First-principles data

1. alpha-N (Pa-3), initial space group Pa-3: HSE06+D3 (remark: doubtful: two programs disagree under rev-vdW-DF2) lattice parameter a 5.545 angstrom [experimental value: a = 5.661 Å (α, below -237.6 °C)]
2. Mo4Rh8Co3Ni (Cm): r²SCAN lattice parameter a 10.72 angstrom, cell length b 8.567 angstrom, c 5.377 angstrom, ρ_calc 11.20 g/cm^3, average nearest-neighbor distance ⟨d_NN⟩ 2.616 angstrom, ∠(a, c) of the conventional cell 120.0 degrees
3. orthorhombic AgAu2Pb (Cmc2_1): PBEsol lattice parameter a 3.316 angstrom, cell length b 10.90 angstrom, c 8.851 angstrom, ρ_calc 14.72 g/cm^3, average nearest-neighbor distance ⟨d_NN⟩ 2.833 angstrom, shortest Ag–neighbor distance in the first coordination shell 2.813 angstrom
4. rhombohedral MgB2GeO6 (R-3), at 4 GPa: HSE06 lattice parameter a 4.544 angstrom, c 14.24 angstrom, ρ_calc 4.197 g/cm^3, average nearest-neighbor distance ⟨d_NN⟩ 1.494 angstrom, shortest O–neighbor distance in the first coordination shell 1.371 angstrom, largest O–ligand distance in the first coordination shell 1.371 angstrom
5. alpha-V2O5 (Pmmn): HSE06+D3 lattice parameter a 3.539 angstrom, cell length b 11.39 angstrom, c 4.497 angstrom, ρ_calc 3.330 g/cm^3, average nearest-neighbor distance ⟨d_NN⟩ 1.679 angstrom [experimental value: a = 11.51, c = 4.37 Å (single crystal, on the paper's own axes), density 3.36 g/cm³ (293 K)]
6. tetragonal Mn3Co4Ge (P4/mmm): r²SCAN lattice parameter a 5.673 angstrom, c 2.882 angstrom, ρ_calc 8.472 g/cm^3, average nearest-neighbor distance ⟨d_NN⟩ 2.461 angstrom
7. rhombohedral Co2Ag2Cu3 (R3m), at 9 GPa: PBEsol lattice parameter a 2.585 angstrom, c 44.04 angstrom, ρ_calc 10.25 g/cm^3, average nearest-neighbor distance ⟨d_NN⟩ 2.509 angstrom, shortest Co–neighbor distance in the first coordination shell 2.448 angstrom, largest Co–ligand distance in the first coordination shell 2.665 angstrom
8. Ti4Ru6Bi2SbAs (Cm): r²SCAN lattice parameter a 14.29 angstrom, cell length b 4.410 angstrom, c 7.646 angstrom, ρ_calc 9.891 g/cm^3, average nearest-neighbor distance ⟨d_NN⟩ 2.576 angstrom, ∠(a, c) of the conventional cell 100.3 degrees
9. CsLiZrF6 (P312), +1.5% biaxial strain in the (0001) plane: HSE06 lattice parameter a 5.588 angstrom, c 6.437 angstrom, ρ_calc 3.292 g/cm^3, average nearest-neighbor distance ⟨d_NN⟩ 2.139 angstrom, shortest Li–neighbor distance in the first coordination shell 2.101 angstrom, largest Li–ligand distance in the first coordination shell 2.101 angstrom
10. trigonal PbV2O6 (P-31m): HSE06 lattice parameter a 4.963 angstrom, c 5.355 angstrom, ρ_calc 5.889 g/cm^3, average nearest-neighbor distance ⟨d_NN⟩ 1.932 angstrom [experimental value: PbV2O6 (Pnma): density 5.88 g/cm³]
11. rhombohedral Li6UO6 (R-3m), (0001) in-plane biaxial strain of +1%: r²SCAN lattice parameter a 8.451 angstrom, c 7.315 angstrom, ρ_calc 4.136 g/cm^3, average nearest-neighbor distance ⟨d_NN⟩ 1.960 angstrom, shortest O–neighbor distance in the first coordination shell 1.948 angstrom, largest O–ligand distance in the first coordination shell 2.097 angstrom [experimental value: unstrained Li6UO6 (R-3m): a = 8.338, c = 7.352 Å (diffraction)]
12. C14H12N2O4 (P-1): HSE06+D3 lattice parameter a 3.847 angstrom, cell length b 8.850 angstrom, c 9.646 angstrom, ρ_calc 1.495 g/cm^3, average nearest-neighbor distance ⟨d_NN⟩ 1.131 angstrom, shortest O–neighbor distance in the first coordination shell 1.054 angstrom [experimental value: a = 3.875, b = 8.906, c = 10.016 Å (on the paper's own axes)]